Calculated properties

[LDA] (100)-oriented Cd4ZnS4Se surface (space group Imm2), 8.1 Å thick film: ionization potential (IP) = 5.90 eV
[PBEsol] YNiBi (space group I-4m2), substitutional Se on the Bi site (Se_Bi), 1-in-8 doping, with +2% equibiaxial strain parallel to (001): calculated energy gap between occupied and unoccupied states = 0.000 eV
[WC] MgCdSe2 (space group P-4m2): hole effective mass (harmonic mean over directions) = 0.317 m₀
[SevenNet-l3i5 (machine-learned potential)] NdSF (space group P4/nmm): volume = 18.2 Å^3/atom [measured: volume 17.76 Å³/atom (diffraction)]
[PBEsol] Mg2Cd3Se5 (space group Cm), substitutional Bi on the Se site (Bi_Se) (site 1 of 5), 1-in-15 replacement: calculated largest energy gap near the Fermi level = 0.509 eV, calculated energy gap between occupied and unoccupied states = 0.000 eV
[vdW-DF3-opt1] PtPdF5 (space group C2/c): near-Fermi-level density of states (DOS, window half-width ≈ 0.4 eV) = 0.466 states/eV per atom
[r²SCAN] VMnIrNi (space group Pmmm), neutral Mn on the Ir site (Mn_Ir), 32 atoms/cell (remark: doubtful): average outward displacement of the defect's nearest neighbors = 0.014 Å, greatest distance moved by any host atom = 0.038 Å
[PBEsol] Mg9LaGa3 (space group P-1): near-Fermi-level density of states (DOS, window half-width ≈ 0.4 eV) = 0.409 states/eV per atom
[MN15] Cd2Hg4STe5 (space group P3m1), neutral Te vacancy (V_Te) (site 1 of 5), 36 atoms/cell: calculated largest energy gap near the Fermi level = 1.204 eV, calculated energy gap between occupied and unoccupied states = 1.204 eV
[PBEsol] Y4Zn3Sn (space group R-3m), (10-10) surface, 4.4 Å film: WF = 3.30 eV
[HISS] ScHfIr2 (space group P4/mmm), (110) surface, 8.8 Å film (remark: doubtful): near-Fermi-level density of states (DOS, window half-width ≈ 0.2 eV) = 0.491 states/eV per atom
[r²SCAN+rVV10+SOC] Pb2TiSnO6 (space group R3): calculated largest energy gap near the Fermi level = 2.650 eV, calculated energy gap between occupied and unoccupied states = 2.650 eV
[optPBE-vdW] (010)-oriented Ga2AlBAs4 surface (space group Cm), 5.7 Å thick film: ionization potential (IP) = 5.27 eV
[SCAN] Al5PSb4 (space group Imm2): electron effective mass m* = 0.40 m₀
[N12-SX] KCdSbCl6 (space group P312), (11-20) surface, 13.7 Å film: E_vac − E_CBM = 2.83 eV
[SevenNet-l3i5 (machine-learned potential)] Cu3Au-type PtNi3, substitutional Ta on the Ni site (Ta_Ni), 1-in-24 replacement: substitution energy E_sub = -1.79 eV
[PBEsol] LaAl4 (space group I4/mmm): near-Fermi-level density of states (DOS, window half-width ≈ 0.4 eV) = 0.493 states/eV per atom
[PET-OMat-S (machine-learned potential)] TiPtTe4 (space group P-3m1), Al substituting for Pt, 1 in 4 (remark: doubtful: it includes the strain energy of another functional's geometry): substitution energy E_sub = 0.41 eV
[HSE06] (010)-oriented InHBr surface (space group C2/m), 13.1 Å thick film: calculated lowest direct bandgap = 2.882 eV
[r²SCAN] Fe3W (space group Pm-3m): near-Fermi-level density of states (DOS, window half-width ≈ 0.4 eV) = 0.693 states/eV per atom, spin polarization ratio near the Fermi energy = -51.78 %, largest local magnetic moment (spin contribution) = 1.698 Bohr magnetons
[PBEsol] MgHfIr2 (space group Fm-3m): formation energy = -0.81 eV/atom
[HSE06] W4Mo5 (space group I4/mmm): formation energy = 0.00 eV/atom
[HSE06] iron trigallide (FeGa3) (space group P4_2/mnm), substitutional Ta on the Ga site (Ta_Ga) (2-fold site), 1-in-24 replacement (remark: doubtful: it includes the strain energy of another functional's geometry): substitution energy E_sub = 1.68 eV
[r²SCAN] Y6MnAs2 (space group P-62m), (10-10) surface, 20.2 Å film: near-Fermi-level density of states (DOS, window half-width ≈ 0.2 eV) = 0.478 states/eV per atom, spin polarization ratio near the Fermi energy = 16.68 %, largest local magnetic moment (spin contribution) = 3.856 Bohr magnetons
[r²SCAN] (100)-oriented Au4In surface (space group I4/m), 9.9 Å thick film: WF = 4.67 eV
[HSE06] HfPd5Cu2 (space group C2/m): near-Fermi-level density of states (DOS, window half-width ≈ 0.4 eV) = 0.205 states/eV per atom
[PBEsol] (010)-oriented Ir2Sn3 surface (space group C2/c), 6.0 Å thick film: surface formation energy = 1.08 J/m^2
[OFR2] (100)-oriented Ca2MgNi2 surface (space group Immm), 8.3 Å thick film: near-Fermi-level density of states (DOS, window half-width ≈ 0.2 eV) = 0.616 states/eV per atom
[r²SCAN+SOC] HfPd2In (space group P4/mmm), neutral In on the Pd site (In_Pd), 32 atoms per supercell, pure elements as reference: energy of formation = 1.54 eV
[PBEsol] (100)-oriented Zn2In3 surface (space group P4/mbm), 3.6 Å thick film: calculated energy band gap = 0.00 eV
[PBEsol] Li4Al2Ga2Te5Se3 (space group P1): electron effective mass m* = 0.48 m₀
[r²SCAN+rVV10] D03 Fe3Ga (space group Fm-3m), substitutional vanadium on the Ga site, 1-in-8 replacement (remark: doubtful): near-Fermi-level density of states (DOS, window half-width ≈ 0.4 eV) = 0.686 states/eV per atom, spin polarization ratio near the Fermi energy = -49.05 %, net magnetic moment of the simulation cell (spin only) = 58.94 Bohr magnetons, largest local magnetic moment (spin contribution) = 2.743 Bohr magnetons